DFT results

crystal  symmetry  system  method  remark  result  measured
Sc₄Al₃N₇  Cm, monoclinic  neutral N monovacancy (V(N)) (site 5 of 7), supercell of 42 atoms  r2SCAN+rVV10  -  computed widest DOS gap near the Fermi level EF 0.367 eV; computed energy of the lowest unoccupied state relative to the highest occupied state 0.000 eV  -
Na₂CrF₄  P2₁/c, monoclinic  -  r2SCAN+rVV10  -  computed widest DOS gap near the Fermi level EF 1.811 eV; computed energy of the lowest unoccupied state relative to the highest occupied state 1.811 eV  -
In₇P₂As₂Sb₃  I4̄m2, tetragonal  -  HISS+SOC  -  computed widest DOS gap near the Fermi level EF 0.464 eV; computed energy of the lowest unoccupied state relative to the highest occupied state 0.464 eV  -
GeSe₂  I4̄2d, tetragonal  substitutional Si impurity at the Ge site (Si(Ge)), 1 out of 16  DD-r2SCANH  -  computed widest DOS gap near the Fermi level EF 2.875 eV; computed energy of the lowest unoccupied state relative to the highest occupied state 2.875 eV  undoped GeSe2 (P21/c): band gap = 2.74 eV (at an unstated temperature)
Sr₂ZnO₃  C2/c, monoclinic  substitutional Ga impurity at the Zn site (Ga(Zn)), 1 out of 4  HSE  -  computed widest DOS gap near the Fermi level EF 3.124 eV; computed energy of the lowest unoccupied state relative to the highest occupied state 0.000 eV  -
ferroelectric LiNbO₃  R3c, rhombohedral  substitutional Pd impurity at the Li site (Pd(Li)), 1 out of 14  HSE  doubtful  computed widest DOS gap near the Fermi level EF 2.116 eV  undoped LiNbO3 (R3c): band gap = 4.0 eV (approximate value)
CuAlTe₂  -  neutral Al monovacancy (V(Al)) in a sheet, supercell of 36 atoms  HSE  -  computed widest DOS gap near the Fermi level EF 1.596 eV; computed energy of the lowest unoccupied state relative to the highest occupied state 0.000 eV  -
K2NaInBr4  P2/m  neutral O interstitial, 32-atom cell  r²SCAN  -  computed widest DOS gap near the Fermi level EF 2.388 eV; computed energy of the lowest unoccupied state relative to the highest occupied state 2.388 eV  -
CaCr2O6  C2/m  Y substituting for Ca, 1 in 4  PBEsol+U  -  computed widest DOS gap near the Fermi level EF 0.251 eV; computed energy of the lowest unoccupied state relative to the highest occupied state 0.000 eV  -
rock-salt NiO  -  -  r2SCANh  not the ground state  computed widest DOS gap near the Fermi level EF 2.460 eV; computed energy of the lowest unoccupied state relative to the highest occupied state 2.460 eV; maximum site-projected spin moment 1.742 μ_B  band gap = 4.0 eV (rocksalt (cubic)), ordered moment = 2 μB (rock salt, for Ni)
InGa₇P₈  Amm2, orthorhombic  neutral P monovacancy (V(P)) (site 3 of 4), supercell of 32 atoms  GGA-PBEsol  -  computed widest DOS gap near the Fermi level EF 0.201 eV; computed energy of the lowest unoccupied state relative to the highest occupied state 0.000 eV  -
CdGa₂Se₂Te₂  P1, triclinic  -  LDA  -  computed widest DOS gap near the Fermi level EF 1.007 eV; computed energy of the lowest unoccupied state relative to the highest occupied state 1.007 eV  -